alpha-Al₂O₃ (space group R3̄c, #167); evGW0 from r2SCAN; evGW0 direct band gap 10.03 eV [experiment: band gap = 9.0 eV]
Na2SeO4 (space group P21/c); evGW0 from r2SCAN; evGW0 direct band gap 5.14 eV
Be₂Ge₂Sb₃P (space group C2, #5); evGW0 from r2SCAN; evGW0 direct band gap 1.10 eV
rosiaite-type PbSb₂O₆; evGW0 from r2SCAN; evGW0 direct band gap 4.67 eV
orthorhombic SnSe (space group Pnma, #62); evGW0 from r2SCAN; evGW0 direct band gap 1.59 eV [experiment: smallest direct gap = 1.07 eV (orthorhombic (GeS-type, Pnma), single crystal, 20 K, photoreflectance)]
MgAs₂O₆ (space group P3̄1m, #162); evGW0 from r2SCAN; evGW0 direct band gap 6.66 eV
Li5YS4 (space group C2/m); evGW0 from r2SCAN; evGW0 direct band gap 4.67 eV
In3Ga5O12 (space group Ia-3d); evGW0 from r2SCAN; evGW0 direct band gap 4.03 eV